First-principles data

DyNiSi(101) surface in No. 62, no spin by r2SCAN meta-GGA → electron work function 2.8 eV
C-doped GaAs (10^17 cm⁻³) grown at 800 °C with an anion share of 0 by VASP (PBEsol) → log10 of the hole concentration in cm⁻³ 17.44, decimal logarithm of the compensation charge density in cm⁻³ 12.52, log₁₀ solid solubility (cm⁻³) 15.01, supersaturation (μ − μ_sat) 0.425 eV
Na₂O₄S-III by r2SCAN meta-GGA → V/N 12 Å3/atom [experimental value: volume 12.57 Å³/atom (diffraction)]
LaNi₂Si₂(100) surface in No. 139, no spin by r2SCAN meta-GGA → electron work function 4.0 eV